r2SCAN+rVV10 gives monoclinic Sn₃ZrSe₆Te₂ (Pm, no. 6) a density of states within about 0.4 eV of the Fermi level of 0.187 states/eV per atom.
PBE gives trigonal CdZnTe₂ (P3m1, no. 156) a mean electron mass of 0.06 m_e.
r2SCAN predicts that orthorhombic NaCuO₂ (sodium cuprate(III)) (Cmc2₁, no. 36) has an energy of formation of -1.11 eV/atom.
HSE06 predicts that trigonal ZnSiN₂ (zinc silicon nitride) (P3m1, no. 156) (at 6 GPa) has a calculated band gap of 2.02 eV.
r2SCAN gives hexagonal Cs₂Rb₆VO₆ (P6₃cm, no. 185) a net moment of 0.02 μB/atom.
WC predicts that rhombohedral Al₂PAs (R3m, no. 160) has an energy of formation of -0.53 eV/atom.
r2SCAN predicts that tetragonal MnFeNi₂ (I4̄m2, no. 119) has a net moment of 1.99 μB/atom.
PBEsol predicts that cubic TiCo (Pm3̄m, no. 221) (under biaxial strain of -0.75% in the (001) plane) has a net moment of 0.34 μB/atom.
PBEsol predicts that a nanosheet of GaS (gallium(II) sulfide) (uniaxial strain εxx = -0.8%, x ∥ shortest lattice vector) has a mean distance to the nearest neighbour of 2.326 Å, a height between the outermost atoms of 4.616 Å, a shortest distance from Ga to its first shell of neighbours of 2.326 Å, a longest distance from Ga to its first shell of neighbours of 2.433 Å and a transverse strain in the plane of 0.218 %.
revPBE+D3(BJ) predicts that tetragonal CsPbCl₂Br (P4/mmm, no. 123) has a hole mass (harmonic mean over directions) of 0.210 m_e.
CHGNet 0.3.0 (machine-learned potential) predicts that monoclinic Ni₄SiGe₃ (Pm, no. 6) (under biaxial strain of +2.4% in the (010) plane) has a volume of 13.4 Å³/atom.
r2SCAN predicts that Hf3SnO8 (I212121) has a density of 7.831 g/cm³, a mean distance to the nearest neighbour of 2.045 Å, a lattice constant a of 5.615 Å, a lattice constant b of 10.52 Å and a lattice constant c of 11.23 Å.
HSE06 predicts that tetragonal CaBaTi₂O₆ (P4mm, no. 99) (lattice parameters set to CaPbTi₂O₆ values) has a calculated smallest direct gap of 3.913 eV.
GFN1-xTB (tight binding) predicts that SnSi5C6 (Cm) (-2.4% biaxial strain in the (001) plane) has a volume of 11.2 Å³/atom.
PBEsol gives Ga2AlPAs2 (I-4m2) a lattice constant a of 3.956 Å, a lattice constant c of 16.76 Å, a density of 4.396 g/cm³ and a mean distance to the nearest neighbour of 2.411 Å.
PBEsol gives InGaSb2 (P3m1) (-3.6% uniaxial strain along [11-20]) a mean transverse strain of 0.904 %.
PBE predicts that orthorhombic InGaAsSb (Pmm2, no. 25) (at 6 GPa) has a volume of 26.9 Å³/atom.
CHGNet 0.3.0 (machine-learned potential) predicts that tetragonal LiNiO₂ (lithium nickelate) (P4/mmm, no. 123) (lattice parameters set to LiTiO₂ values) has an elastic constant C44 of 43.97 GPa, a Poisson's ratio (Hill average) of 0.323, a longitudinal speed of sound in a polycrystal of 5.775 km/s, a transverse speed of sound in a polycrystal of 2.955 km/s and an elastic Debye temperature of 477.0 K.
PBEsol gives monoclinic HfMoS₅ (Pm, no. 6) a density of states within about 0.2 eV of the Fermi level of 0.415 states/eV per atom.
AM05 predicts that orthorhombic TiTaGe₄ (F222, no. 22) has a density of states within about 0.2 eV of the Fermi level of 0.344 states/eV per atom.
r2SCAN gives PbWO5 (Pm) a volume of 13.8 Å³/atom.
PBE gives orthorhombic Rb₂InMnP₂ (Cmce, no. 64) a net moment of 0.00 μB/atom.
PBEsol predicts that trigonal CdZnO₂ (P3m1, no. 156) (under biaxial strain of -1.5% in the (0001) plane) has an energy relative to the unstrained cell of 2.961 meV/atom and a mean in-plane stress, positive in tension of -2.141 GPa.
PBEsol gives perovskite potassium magnesium trifluoride a volume of 12.7 Å³/atom. Experimentally, it has a volume of 12.70 Å³/atom (diffraction).
PBEsol gives tetragonal BaCr₂Sb₂S (P4/mmm, no. 123) (lattice parameters set to BaTi₂Sb₂S values) a density of states within about 0.2 eV of the Fermi level of 0.439 states/eV per atom, a spin polarisation near the Fermi level of 45.10 % and a largest spin moment on one atom of 3.222 μB.
PBE predicts that monoclinic Ru₂PtNiSi₄ (Pm, no. 6) has a density of 8.562 g/cm³, a mean distance to the nearest neighbour of 2.394 Å, a lattice constant a of 5.547 Å, a lattice constant b of 3.128 Å, a lattice constant c of 6.351 Å and a β of the conventional cell of 90.05 °.
rev-vdW-DF2 predicts that alpha-stannous oxide has a lattice constant a of 3.846 Å, a lattice constant c of 4.845 Å, a density of 6.242 g/cm³ and a mean distance to the nearest neighbour of 2.246 Å. When it is measured, a = 3.79, c = 4.83 Å (romarchite) and the density is 6.45 g/cm³ (given as specific gravity).
PBE+D3(BJ) predicts that monoclinic RbTlBi₂O₄ (C2, no. 5) (ε_[100] = +1%, uniaxial) has a calculated smallest direct gap of 2.203 eV.
WC gives Co3ZnF8 (P2/m) a net moment of 0.75 μB/atom.
HSE06@PBE gives orthorhombic Ta₂O₅ (tantalum(V) oxide) (Pmm2, no. 25) (at 10 GPa) a calculated smallest direct gap of 4.511 eV. Experiment gives Ta2O5 (Amm2) at ambient pressure a band gap of 4.0 eV (powder, diffuse reflectance).
PBE gives orthorhombic Hf₃Nb₅C₂N₆ (Amm2, no. 38) (under biaxial strain of -1% in the (001) plane) a calculated band gap of 0.00 eV.
LDA gives FeCoPdNi (Pmmm) a net moment of 1.35 μB/atom. Experiment gives Fe0.25Co0.25Ni0.25Pd0.25 (alloy, Fm-3m) a saturation moment per atom of 1.478 μB (magnetization isotherm at 50 K).